Computed values

Crystal, Symmetry, System, Method, Remark, Result, experimental value
NiTi2, "Fd-3m, No. 227", -2.4% strain applied along the [001] axis, DFT (PBEsol), -, average volume per atom 14 Å³/atom, unstrained NiTi2 (Fd-3m): volume 14.94 Å³/atom (diffraction)
AuBNi, "Pmn2_1, No. 31", -, LDA (VWN), -, D(E) averaged from about 0.2 eV below to about 0.2 eV above EF 0.192 states/eV per atom, -
BiIn2LuO6, "P-3m1, No. 164", -, DFT (r2SCAN), -, calculated band-gap energy 1.6 eV, -
Ge2Lu2O5, "P-3m1, No. 164", P = 1.5 GPa, DFT (PBEsol), -, average volume per atom 14 Å³/atom, -
Be12Cr, "I4/mmm, No. 139", -, PET-OMat-S (machine-learned potential), -, average volume per atom 8 Å³/atom, -
CoCO3, R-3c, on the lattice of MnCO3, DFT (PBE), without LO-TO splitting, ω_max(Γ) 1296 cm^-1, -
GeLaO7SiY, "P1, No. 1", -, DFT (PBEsol), -, a 4.821 Å; unit cell dimension b 5.794 Å; lattice parameter c 5.851 Å; crystallographic density Dx 4.705 g/cm3; average nearest-neighbor distance 1.796 Å; shortest La–X distance (X in the first shell) 2.331 Å, -
B2 HgLi, -, +0.75% strain applied along the [110] axis, rVV10, -, average volume per atom 19 Å³/atom, unstrained HgLi (Pm-3m): volume 17.76 Å³/atom (diffraction)
Ca2TiSiO6, P4/mmm, +1% uniaxial strain along [110], SevenNet-l3i5+D3(BJ) (machine-learned potential), -, E_strain 0.936 meV per atom; applied uniaxial stress (σ > 0 for tension) 2.879 GPa, -
CuKO, "I4/mmm, No. 139", -, r²SCAN+D3(BJ)-ATM+SOC, doubtful, directionally averaged hole effective mass (harmonic mean) 4.681 m_0, -
La2LuO6Y, "Pm, No. 6", -, DFT (r2SCAN), -, calculated minimum direct band gap 4.591 eV, -
Sb4SrZn4Zr, "P2/m, No. 10", -, DFT (PBEsol), -, d_max from Sb to its first coordination shell 3.161 Å, -